How well do first-principles methods describe Heusler Co2TiGe?

Formation energy: calculated: r2SCAN -0.504 eV/atom | measured: -237.2 kJ/mol, or -0.6146 eV/atom (formation enthalpy, powder, 298 K, high-temperature direct synthesis calorimetry); -237 kJ/mol, or -0.615 eV per atom (formation enthalpy, give or take 0.039, at 298 K, by direct synthesis calorimetry)
Net moment: calculated: HSE06 0.5 μB/atom; r2SCAN+rVV10 0.5 μB/atom; r2SCAN 0.5 μB/atom; MS1 0.5 μB/atom; SCAN 0.5 μB/atom; LDA 0.365 μB/atom; mTASK 0.5 μB/atom; PBEsol 0.496 μB/atom; r2SCAN+SOC 0.5 μB/atom; MS2 0.5 μB/atom; WC 0.499 μB/atom; PBEsol+SOC 0.496 μB/atom; SOGGA 0.498 μB/atom; vdW-DF-cx 0.42 μB/atom | measured: 0.485 μB (saturation moment per atom, L2_1); 0.4975 μB (saturation moment per atom, polycrystal, 2 K, SQUID-VSM saturation magnetization)
Lattice constant a: calculated: PBEsol 5.765 Å; r2SCAN 5.804 Å | measured: 5.811 Å (powder XRD); 5.823 Å (MnCu2Al type, x-ray diffraction)